DFT results

Crystal  Space group  System  Method  Remark  Result  experimental value
monoclinic hafnium(IV) oxide  -  O vacancy next to In on the Hf site, charge state +2, total spin 1/2, O site with CN = 3 (avg. O–Hf 2.08 Å), point group ≈ C1  PBEsol on HSE06 geometries  -  total hafnium spin population -0.03 electrons; total indium spin population 0.00 electrons; total oxygen spin population 1.03 electrons  -
extra Sn atom in organosilicate glass (SiCOH) with CH2 as a quarter of its bridges  -  charge state 0, averaged over cells  DFT-r2SCAN  the glass is a bond-switching model  Sn Bader charge, transition-state configuration of migration 0.57 e; total spin moment at the transition state (TS) of the hop 0 μB; first-neighbor distance of Sn at the saddle point for migration 1.91 Å; strain energy of the amorphous host at the migration saddle point 2.98 eV  -
nickel monosilicide  Pnma  Pt on the Ni site, MnP structure, 96-atom host supercell  DFT-r2SCAN  -  largest eigenvalue of the elastic dipole tensor 8.6 eV  -
elemental ruthenium  P63/mmc  suspended 1.22 nm diameter [0001]-oriented nanowire, temperature 300 K, axial current flow, 37 atoms in the 1D unit cell  RPBE on rescaled r2SCAN geometries  not checked against measurements; functionals differ widely on its moments; the k-mesh may miscount a channel  ballistic conductance 10.1 G₀; ballistic conductance per unit area 0.656 ×10¹⁵ S/m²; area-normalized ballistic conductance relative to bulk 0.398; CRTA conductivity divided by the bulk value at identical τ 0.0978; majority-spin fraction of the ballistic conductance 54 %  -
fluorine-passivated Si(100)-2×1 surface with a single F on every dimer atom  -  Cl atom (in Cl3Hf; bonded to Hf; one of 3 alike) of reacted HfCl4 (split into Cl3FHf (with F from the slab, on F) and Cl (on Si)), adsorbed at a surface density of 0.85 × 10¹⁴ per cm²  HSE06 ΔSCF on r2SCAN+rVV10 geometries  not checked against measurements; other products may be lower  chemical shift ΔEb of the chlorine 2p3/2 binding energy relative to chlorine bonded to hafnium in HfCl4 vapour -1.28 eV  -
gaseous Ru(CO)(PMe3)⁻  -  doublet, anion of: carbonyl(trimethylphosphine)ruthenium  r2SCAN-D4//ωB97X-D3(BJ)  -  Eel(quartet) − Eel(doublet) 0.35 eV  -
molybdenum  Im-3m  self-supporting film (orientation (111), thickness 0.18 nm), number of atomic layers: 2, T: 300 K, transport axis: [1-21]  PBEsol on rescaled r2SCAN geometries  not checked against measurements  Sharvin conductance per unit width with EF shifted by -0.2 eV 0.0001 G₀/nm; Sharvin conductance per unit width with EF shifted by -0.1 eV 0.000 G₀/nm; Sharvin conductance per unit width with EF shifted by +0.1 eV 0.000 G₀/nm; Sharvin conductance per unit width with EF shifted by +0.2 eV 0.0001 G₀/nm  -
the gas-phase dissociative ionization e⁻ + Et2S2 → CH3CH2SS⁺ + C2H5 + 2 e⁻  -  parent molecule: diethyl disulfide  B2GP-PLYP-D3(BJ)//ωB97X-D3(BJ)  not checked against measurements  thermochemical onset at 0 K 10.81 eV  -
interstitial O2 molecule in amorphous In-Ga-Zn oxide (In:Ga:Zn = 2:3:1)  -  site beside a cavity, triplet O2 when q = 0, no metal–O bond at either end, n-type limit with EF at the CBM, vs. O2 gas  DD-PBE0  a learned potential made the glass; not checked against measurements, and a related check on crystals missed; without dispersion; one site in one model  ΔEf (charge 0) 1.21 eV; ΔEf (charge -1) -0.07 eV  -
α-diarsenic tritelluride  -  P on the As site, Wyckoff 4i, first shell of 3 Te, mean neighbour distance 2.67 Å, at the chemical-potential limit most favourable to the defect (P: 0 eV, As: -0.02 eV, zero = pure element)  r2SCAN+rVV10 with HSE06 band edges  the defect may not keep this charge in a larger cell; not checked against measurements  formation energy at the VBM for charge state -4 4.17 eV  -
gas-phase reaction [Ag(OtBu)]2 → 2 Ag(OtBu)  -  -  PBE0-D3(BJ)  not checked against measurements  enthalpy of dissociation at 298 K 174.7 kJ/mol; reaction entropy change at 298 K, 1 bar 181 J/(mol K)  -
iridium  Fm-3m  self-supporting film (orientation (110), thickness 1.09 nm), thickness: 8 atomic layers, top-side adsorbate: ordered N at 9.5 atoms/nm², temperature: 300 K, transport direction: [001]  PBEsol on rescaled r2SCAN geometries  not checked against measurements  ballistic conductance normalised to width 14.4 G₀/nm; ballistic conductance per unit area 1.03 ×10¹⁵ S/m²; area-normalized ballistic conductance relative to bulk 0.500; CRTA conductivity divided by the bulk value at identical τ 0.210  -
RhGa3  P42/mnm  -  DFT-r2SCAN  -  lattice constant a 6.482 Å; c-axis lattice parameter 6.580 Å  a = 6.481, c = 6.527 Å (powder XRD)
niobium monoarsenide  I41md  self-supporting film (orientation (112), thickness 0.45 nm), thickness: 4 atomic layers, surfaces: nonequivalent, top termination: Nb, temperature: 300 K, current direction: [11-1]  PBEsol + non-self-consistent spin-orbit coupling on rescaled r2SCAN geometries  not checked against measurements; gapped, so only thermal carriers conduct and the value is very unsure  ballistic conductance normalised to width 0.212 G₀/nm; ballistic conductance per unit area 0.0365 ×10¹⁵ S/m²; area-normalized ballistic conductance relative to bulk 1.27; CRTA conductivity divided by the bulk value at identical τ 0.838  -
amorphous In-Ga oxide (In:Ga = 1:1)  -  O atom (neighbours Ga at 1.88 Å (which has 5 O), Ga at 2.05 Å (5 O), In at 2.10 Å (5 O), In at 2.37 Å (6 O)), defect-free, quenched sample 3, 1 eV broadening, energy scale calibrated to ZnO's measured peak  LAK with a full core hole on r2SCAN geometries  not checked against measurements; a learned potential made the glass  σ_peak (O K-edge absorption, 1st of 4 peaks) 1.10 Mb; absolute height of the 2nd of 4 peaks in the oxygen K-edge absorption spectrum 0.70 Mb; O K-edge XAS peak height (absolute cross section, 3rd of 4 peaks) 0.84 Mb; absolute height of the 4th of 4 oxygen K-edge XAS peaks 0.44 Mb  -
H2O adsorbate on the clean (110) surface of copper  -  molecularly adsorbed at 0.93 per nm²  r2SCAN+rVV10  -  substrate deformation energy E_def,sub 0.03 eV; adsorbate deformation energy 0.00 eV; interaction energy of the strained adsorbate and surface in the distortion/interaction analysis -0.65 eV; E_ads,nl (nonlocal dispersion part of the adsorption energy) -0.13 eV; ΔZPE of adsorption 0.06 eV; highest-frequency harmonic mode of the adsorbate 3727 cm^-1  -
model SiOCH: methylated a-SiO2, 2.8 Si-CH3 nm⁻², 1.4 OH nm⁻²  -  reaction acetone → C3H6O(CH3)* (in which the surface's Si-C bond parts, with what it took from the surface in brackets), 1.45 nm² supercell, gas pressure 10 Pa  transition-state theory on r2SCAN+rVV10  this method missed its lab check on sticking probabilities; one patch of a glass that a learned potential made; the slab may have a lower form; with estimated vibrations  common logarithm of the net per-site reaction rate in s⁻¹ at 150 °C, competition from other reactions ignored -26.7; common logarithm of the net per-site reaction rate in s⁻¹ at 250 °C, competition from other reactions ignored -21.7; common logarithm of the net per-site reaction rate in s⁻¹ at 350 °C, competition from other reactions ignored -18.3; common logarithm of the net per-site reaction rate in s⁻¹ at 450 °C, competition from other reactions ignored -15.8  -
MeSO3H adsorbed on bare β-Mo2N(001)  -  molecularly adsorbed at 0.69 per nm²  vdW-DF2  the same calculation in r2SCAN+rVV10 missed its lab check; the surface is metastable, as it has a lower form; at best metastable, as a reacted form is lower in r2SCAN+rVV10  adsorbate binding energy Eb (more negative = stronger binding) -0.99 eV  -
clean GaAs(001)-c(4×4)α surface  -  reaction Zn(CH3)2(g) → ZnCH3* + CH3* (dissociative adsorption; ZnCH3 goes to the Ga atom and CH3 to the As atom) at the two atoms of one dimer (bare Ga and bare As), for the centre dimer of a block in a cell of 1.28 nm²  RPBE//r2SCAN+rVV10  not checked against measurements  adsorption energy before reaction (negative if bound) 0.38 eV; ΔE_rxn from the separated reactants to the product -0.05 eV  -
SrGaGe  P63/mmc  crystal structure from r2SCAN  DFT-HSE06  -  G/A (ballistic) across (0001) 0.309 ×10¹⁵ S/m²; G/A (ballistic) across (10-10) 0.202 ×10¹⁵ S/m²; G/A (ballistic) across (11-20) 0.201 ×10¹⁵ S/m²; G/A (ballistic) across (10-11) 0.211 ×10¹⁵ S/m²  -
reaction MoCl4* + Si* → MoCl3* + SiCl* on Si-terminated hexagonal MoSi2(10-11)  -  -  harmonic transition-state theory on rev-vdW-DF2  this method missed its lab check on barriers; the surface itself rearranges  log10 k_fwd (s⁻¹ per site, unit coverages) at 200 °C 8.9; log10 k_fwd (s⁻¹ per site, unit coverages) at 300 °C 9.6; log10 k_fwd (s⁻¹ per site, unit coverages) at 400 °C 10.0; log10 of the reverse rate coefficient in s⁻¹ per surface site at 300 °C, for unit coverages of the reacting species 2.0  -
N-doped anatase TiO2 with 1 N on the O sublattice and 1 H at interstitial sites per 16 f.u.  -  configuration: lowest-energy found, stress: none, space group: Pm  r2SCAN+rVV10  not checked against measurements  average Ti–ligand bond length 1.948 Å; effective coordination number (ECN) of titanium 5.9; average H–ligand bond length 1.026 Å; effective coordination number (ECN) of hydrogen 1  -
CaGa2Al2  I4/mmm  crystal structure from r2SCAN  DFT-r2SCAN  -  G/A (ballistic) across (001) 0.289 ×10¹⁵ S/m²; G/A (ballistic) across (100) 0.457 ×10¹⁵ S/m²; G/A (ballistic) across (110) 0.462 ×10¹⁵ S/m²; G/A (ballistic) across (101) 0.434 ×10¹⁵ S/m²; G/A (ballistic) across (111) 0.453 ×10¹⁵ S/m²  -
Al-terminated CsCl-type RuAl(210) with a flat, clean surface  -  primitive surface cell  LAK + Boltzmann transport  the same calculation in r2SCAN missed its lab check on pure metals  diffuse scattering fraction 1 - p (0 for specular scattering) 0.567; dρ/d(1/t) per surface in the thick-film limit, averaged over transport directions 5.73 μΩ cm nm; resistivity increase due to surface scattering times film thickness, per surface, for thick films carrying current along [001] 0.85 μΩ cm nm; resistivity increase due to surface scattering times film thickness, per surface, for thick films carrying current along [1-20] 10.54 μΩ cm nm; diffuse scattering fraction 1 - p before relaxation (0 for specular scattering) 0.590; surface-scattering contribution to the resistivity–thickness product per surface, thick-film limit, for fully diffuse scattering (p = 0) 10.10 μΩ cm nm  -
Au3 cluster on Ti(0001)  -  lowest-energy structure found, unreacted with the surface  DFT-PBEsol  the same calculation in r2SCAN+rVV10 missed its lab check; the program warned about an electronic state; the slab's magnetism may be an artefact  cluster binding energy per atom vs. separated adatoms on the surface (positive = bound) -0.01 eV; energy cost of splitting off one atom as an isolated adatom 0.01 eV; E_f/atom, referenced to the bulk metal -0.95 eV; per-atom atomization energy of the supported cluster, to free atoms and the bare surface 4.68 eV  -
rutile-phase TiO2 containing 2 V in place of Ti and 2 N in place of O per 8 formula units  -  most stable configuration found, cell and ions fully relaxed, P1 symmetry, ideal rutile axes (a ≤ b)  PBEsol on r2SCAN+rVV10 geometries  not checked against measurements  site-averaged aa component of the V Born effective charge tensor 5.57 e; average Born dynamical charge of V along b 5.46 e; average dynamical effective charge of vanadium in the c direction 6.24 e; site-averaged aa component of the Ti Born effective charge tensor 6.09 e; average Born dynamical charge of Ti along b 6.01 e; average dynamical effective charge of titanium in the c direction 7.14 e  -
gaseous TiCp(NMe2)  -  name: (cyclopentadienyl)(dimethylamido)titanium  ωB97X-D3(BJ)  -  shortest centre–ligand Ti–C bond distance 2.308 Å; maximum Ti–C distance (central atom to ligand) 2.421 Å; distance between Ti and N 1.929 Å; θ(Cp-Ti-N) 157 deg  -
ordered Hf0.5Zr0.5O2  Pc  N on the O site next to Ga on the Hf site, polar orthorhombic phase, Hf and Zr in alternate (001) planes, charge -2, on the O site with 2 Hf at 2.12 to 2.24 Å and 2 Zr at 2.15 to 2.26 Å, atom: Hf with 6 O at 2.04 to 2.30 Å and 1 N at 2.19 Å, 2.2 Å from the defect  DFT-r2SCAN  -  net Bader charge on Hf in the ground state 2.63 e; defect-induced change in the Bader charge on hafnium -0.04 e  -
initially bare amorphous Al2O3 surface at an adsorbed HF coverage of 0.9 nm⁻²  -  1.11 nm² surface cell  r2SCAN+rVV10  a rebuilt layer, which a real surface needn't reach; from a provisional projection; one patch of a glass that a learned potential made  pre-modification mean ICOHP of the back bonds to O that survive, at surface Al that becomes bonded to 1 added F -6.67 eV; post-modification mean ICOHP of surviving back bonds to O at surface Al bonded to 1 added F -5.74 eV  -
gaseous [(AlBr3)2]⁻  -  doublet, rearranged, anion of: aluminium tribromide dimer  ωB97X-D3(BJ)  -  least positive aluminum partial atomic charge (Hirshfeld) 0.22 e; most positive Hirshfeld charge on a single Al atom 0.23 e; Hirshfeld net atomic charge on each bromine -0.24 e; Hirshfeld spin on each Al 0.30; Hirshfeld spin on each Br 0.07  -
H-covered, 2×2-reconstructed In0.5Ga0.5P(001) surface  -  reaction Zn(CH3)2(g) + H* → ZnCH3* + CH4(g) (exchange with a surface group; the molecule's C atom bonds to the surface group's H atom, and the rest of the molecule stays on the surface) at a surface P atom, one hydrogen atom per dimer, 1.28 nm² surface cell  HSE06-D3(BJ)//r2SCAN+rVV10  not checked against measurements; one random arrangement of the alloy  transition-state energy relative to the adsorbed state 0.96 eV; ETS relative to separated reactants 0.25 eV; reverse barrier from the adsorbed products 1.69 eV; overall energy barrier including desorption (largest rise from any state to a later one) 0.96 eV  -
the reaction CH2C(C)CH2* → CH2CC* + CH2* on N-terminated ε-TaN(10-11)  -  -  harmonic transition-state theory on rev-vdW-DF2  this method missed its lab check on barriers  log10(k1/s⁻¹), forward step, T = 200 °C -1.4; log10(k1/s⁻¹), forward step, T = 300 °C 1.2; log10(k1/s⁻¹), forward step, T = 400 °C 3.1; log10 of the reverse rate coefficient in s⁻¹ per surface site at 300 °C, for unit coverages of the reacting species -7.2  -